Computed values

We ran RPA@r2SCAN on TiMnRhGe (F-43m) and found that its E_f is -0.61 eV/atom. When PdNb2Se6 (C2/m) (+1.5% biaxial strain in the (100) plane) is calculated with rev-vdW-DF2, the electronic density of states near the Fermi level (within about 0.2 eV) is 0.557 states/eV per atom, the E_strained − E_unstrained is 1.878 meV atom⁻¹ and the average in-plane stress (tensile positive) is 0.969 GPa. When Sc2ZrPd (P4/mmm) is calculated with DFT-r2SCAN, the unit cell dimension a is 3.320 Å, the lattice constant c is 7.551 Å, the mass per unit volume is 5.736 g/cc and the mean distance to the closest neighbouring atom is 2.932 Å. When C20H8N2S4 (P21/c) (at 0.5 GPa) is calculated with rVV10, the volume is 11.2 Å3/atom. Experimentally, C20H8N2S4 (P21/c) at ambient pressure has a volume of 11.75 Å³/atom (173 K, diffraction). We ran WC on ordered Sr0.8Ba0.2S (I4/mmm) (remark: without LO-TO splitting) and found that its ω_max(Γ) is 266 cm^-1. When C4H14Br2CoN2O6 (P21/c) is calculated with DFT-HSE06, the calculated energy band gap is 4.75 eV. When Ga2AlPS3 (Cm) is calculated with DFT-HSE06, the calculated energy band gap is 2.22 eV. When Hf2Ti4AgSb (Pm) is calculated with DFT-HSE06, the E_f is -0.12 eV/atom. When GdZnAsO (P4/nmm) is calculated with DFT (LDA), the magnetization M is 1.75 μ_B/atom. We ran DFT-HSE06 on Zr3HfSe2Te6 (P2/m) (+1.2% biaxial strain in the (010) plane) and found that its electronic density of states near the Fermi level (within about 0.4 eV) is 0.113 states/eV per atom. When ordered AlTe0.5Se0.5 (P3m1) is calculated with HSE06+D3, the calculated energy band gap is 1.83 eV. We ran DFT-r2SCAN on In2GaAl2BAs6 (P1) (P1 order with 60% unlike pairs) and found that its directionally averaged hole effective mass (harmonic mean) is 0.103 m0 and its energy measured from that of the Cm ordering with an unlike-pair fraction of 30% is -0.787 meV atom⁻¹. When bcc Sb (at 4 GPa) is calculated with GW (G₀W₀@PBE), the electronic density of states near the Fermi level (within about 0.2 eV) is 0.573 states/eV per atom and the mean magnitude of the group velocity on the Fermi surface is 15.32 10⁵ m/s. We ran DFT-PBEsol on Ti6RuRh (I4/mmm) and found that its electronic density of states near the Fermi level (within about 0.2 eV) is 1.242 states/eV per atom, its Voigt–Reuss–Hill shear modulus is 69.75 GPa, its Young's modulus E in the Hill approximation is 181.9 GPa, its C11 is 237.6 GPa, its C12 is 131.2 GPa and its C13 is 112.8 GPa. When VWIn (P3m1) is calculated with rev-vdW-DF2, the volume is 16.4 Å3/atom. When CO2 (P42/mnm) is calculated with SevenNet-l3i5 (machine-learned potential) (remark: doubtful: it includes the strain energy of another functional's geometry), the E_f is -1.29 eV/atom. We ran DFT-PBEsol on TaWCo3Al3 (Pmm2) and found that its E_f is -0.14 eV/atom. We ran rev-vdW-DF2 on SbNO2F6 (Cmmm) (at 2 GPa) and found that its photon energy at which the absorption coefficient reaches 10 μm⁻¹ is 4.175 eV, its reflectivity at 589 nm is 6.424 %, its real part of the complex refractive index at 589 nm is 1.679, its 589 nm extinction coefficient is 0.000, its real part of the complex refractive index at 193 nm is 1.917 and its 193 nm extinction coefficient is 0.350. When LaSr3Pd (I4mm) is calculated with AM05, the electronic density of states near the Fermi level (within about 0.2 eV) is 1.080 states/eV per atom. We ran DFT-r2SCAN on ZrTi2MoN4 (R3m) (-0.5% biaxial strain in the (0001) plane) (remark: doubtful: the average over energy may be far from the value at the Fermi level itself, and can even change the other way) and found that its electronic density of states near the Fermi level (within about 0.2 eV) is 0.435 states/eV per atom. When K2SCl4Br2 (I4/mmm) is calculated with DFT-PBEsol, the calculated minimum direct band gap is 2.020 eV. We ran DFT-PBEsol on ordered Ta0.2Nb0.8Ru (P2/m) and found that its electronic density of states near the Fermi level (within about 0.2 eV) is 0.665 states/eV per atom. When Co4Si (I4/m) (spins alternating (001) planes) is calculated with DFT-PBEsol, the electronic density of states near the Fermi level (within about 0.4 eV) is 1.545 states/eV per atom, the highest spin moment of any atom is 0.000 μ_B and the energy relative to the ferromagnetically initialized state is 15.23 meV per Co atom. When RbCaSbBr6 (P-31c) is calculated with DFT-r2SCAN, the average electron effective mass is 3.60 m0. When Au2Ag2Sn (C2/c) is calculated with DFT-HSE06, the electronic density of states near the Fermi level (within about 0.2 eV) is 0.246 states/eV per atom. We ran Vashishta (force field) on 33R-SiC (-1.2% biaxial strain in the (10-10) plane) and found that its E_strained − E_unstrained is 4.091 meV atom⁻¹ and its average in-plane stress (tensile positive) is -5.340 GPa. We ran DFT-HSE06 on Ba5Ga (P4/mmm) and found that its electronic density of states near the Fermi level (within about 0.2 eV) is 1.001 states/eV per atom. We ran DFT-r2SCAN on ordered ScTe0.5S0.5 (R3m) (+1% biaxial strain in the (10-10) plane) and found that its volume is 21.5 Å3/atom. We ran r2SCAN+D3(BJ) on orpiment (As2S3) (+1% biaxial strain in the (010) plane) and found that its unit cell dimension a is 4.323 Å, its b-axis length is 9.565 Å, its lattice constant c is 12.29 Å, its mass per unit volume is 3.423 g/cc, its mean distance to the closest neighbouring atom is 2.269 Å and its smallest first-neighbour distance of sulfur is 2.252 Å. Experimentally, As2S3 (monoclinic layered orpiment, P21/c) has a = 4.22, b = 9.57, c = 11.46 Å (powder XRD, on the paper's own axes). Experimentally, unstrained As2S3 (orpiment, monoclinic, P21/c) has a density of 3.46 g/cm³. When Fe5Co3PtNi (P4mm) is calculated with DFT-PBEsol, the magnetization M is 1.95 μ_B/atom. When YLuBi (P4/nmm) is calculated with PET-OMAD-S (machine-learned potential), the lowest zone-center optical phonon frequency (negative if imaginary) is 49.11 cm^-1. We ran DFT-HSE06 on Na3NbSe2Te2 (Fmm2) and found that its calculated energy band gap is 1.44 eV.